Calculated properties

* Nb2O5 (Pmm2), +1.6% biaxial strain in the (010) plane: DFT (PBEsol) unit cell dimension a 3.869 Å, b-axis length 7.242 Å, c-axis lattice parameter 6.283 Å, calculated density 5.015 g/cm3, average nearest-neighbour interatomic distance 1.927 Å, shortest O nearest-neighbour distance 1.886 Å; vs experiment: unstrained Nb2O5 (monoclinic): density 4.6 g/cm³
* AgCuAl2S4 (I-4), on the lattice of AgCuGa2S4: HSE03 calculated E_g^dir 2.602 eV
* PdCd3 (Pm-3m): DFT (PBE) K_0 83 GPa
* Zn6SSe3Te2 (P3m1), under 1.5 GPa: DFT (PBE) hole conductivity effective mass (directional harmonic mean) 0.227 m₀
* sphalerite (ZnS): DFT (PBEsol) unit cell dimension a 5.359 Å, calculated density 4.206 g/cm3, average nearest-neighbour interatomic distance 2.320 Å; vs experiment: a = 5.406 Å (sphalerite, synthetic), density 4.09 g/cm³ (β, 300 K)
* Ba3SiSe (P3m1): PET-OMat-S (machine-learned potential) formation enthalpy -0.76 eV/atom
* W3MoS8, sheet: HSE06@PBE calculated bandgap 2.39 eV
* KLaHf2O6 (Amm2): r2SCAN meta-GGA unit cell dimension a 8.237 Å, b-axis length 5.768 Å, c-axis lattice parameter 5.782 Å, calculated density 7.629 g/cm3, average nearest-neighbour interatomic distance 2.188 Å
* CuSnO2, 2D slab, biaxial in-plane strain ε = +1.5%: PET-OMAD-S (machine-learned potential) total energy per atom referenced to zero strain 5.170 meV/atom, mean normal membrane stress (tension positive) 1.484 N/m
* Sc2AsPO8 (I-4m2), biaxially strained by +1.5% in the (001) plane, cell otherwise fixed: DFT (PBEsol) (remark: doubtful) electron band mass 0.90 m₀
* MgZn3O4 (Amm2): DFT (PBEsol) (remark: without LO-TO splitting) top zone-centre optical mode 545 cm⁻¹
* halite (NaCl), under 2 GPa: r2SCAN meta-GGA unit cell dimension a 5.470 Å, calculated density 2.371 g/cm3, average nearest-neighbour interatomic distance 2.735 Å, shortest Na nearest-neighbour distance 2.735 Å, distance from Na to its farthest first-shell neighbor 2.735 Å, relative volume variation -6.085 %; vs experiment: NaCl (Fm-3m) at ambient pressure: a = 5.6 Å (single crystal); NaCl (rock salt, Fm-3m) at ambient pressure: density 2.17 g/cm³
* t-Se: CHGNet 0.3.0 (machine-learned potential) (remark: doubtful: it includes the strain energy of another functional's geometry) E − E(C2/m) -179.4 meV/atom
* ordered Hf0.5Ti0.5N (P4/mmm), +1.6% [110] uniaxial strain: DFT (PBEsol) (remark: without LO-TO splitting) top zone-centre optical mode 585 cm⁻¹
* rock-salt TaC, +1.5% [111] uniaxial strain: DFT (PBEsol) cell volume per atom 11.0 Å³/atom; vs experiment: unstrained TaC (Fm-3m): volume 11.04 Å³/atom (diffraction)
* A15 Cr3Ir: r2SCAN meta-GGA cell volume per atom 12.2 Å³/atom; vs experiment: volume 12.85 Å³/atom (diffraction)
* InGaAsSb (R3m): PET-OMat-S (machine-learned potential) formation enthalpy -0.20 eV/atom
* Li2Ag3In3 (Cm), (001) biaxial strain, ε = +1.5%: PBE+D3(BJ) total energy per atom referenced to zero strain 2.715 meV/atom, mean in-plane stress σ_∥ (positive = tensile) 1.613 GPa
* B2 TiRu, under 3 GPa: r2SCAN meta-GGA near-Fermi-level density of states (DOS, window half-width ≈ 0.2 eV) 0.227 states/eV per atom, mean Fermi velocity ⟨v_F⟩ 7.545 10⁵ m/s
* Lu2Y (R-3m): PET-MAD-S 1.6 (machine-learned potential) formation enthalpy 0.03 eV/atom
* Ru2Co2Cu3Al7 (P4mm): DFT (PBE) unit cell dimension a 2.968 Å, c-axis lattice parameter 20.61 Å, calculated density 6.401 g/cm3, average nearest-neighbour interatomic distance 2.540 Å, shortest Ru nearest-neighbour distance 2.520 Å, distance from Ru to its farthest first-shell neighbor 2.968 Å
* Cs2LiSbI6 (Fm-3m): SevenNet-0 (machine-learned potential) lowest Γ-point phonon frequency excluding acoustic modes (imaginary reported as negative) -27.94 cm⁻¹
* delafossite CuInO2 (R-3m): PET-MAD-S 1.6 (machine-learned potential) C44 17.67 GPa, Poisson's ratio from the Hill-averaged bulk and shear moduli 0.375, longitudinal sound velocity v_l (polycrystalline) 5.346 km s⁻¹, transverse sound velocity v_t of the polycrystalline aggregate 2.388 km s⁻¹, elastic-constant Debye temperature T_D 335.6 K
* RbMoRuAs2 (I-4m2), +1.6% uniaxial strain along [110]: AM05 near-Fermi-level density of states (DOS, window half-width ≈ 0.2 eV) 0.625 states/eV per atom